Calculated properties

According to HSEsol, substitutional lead on the indium site (Pb_In) (site 1 of 2) in AlInN3Sc (P3m1, No. 156) (1 in 6) has a calculated maximum gap around the Fermi energy of 1.079 eV and a calculated HOMO-LUMO energy gap ΔEHL of 0.000 eV. According to HSE, Cu2SiS3 (Cmc21) has a calculated maximum gap around the Fermi energy of 2.490 eV and a calculated HOMO-LUMO energy gap ΔEHL of 2.490 eV. In the lab, Cu2SiS3 (Cc) shows a band gap of 2.56 eV (powder).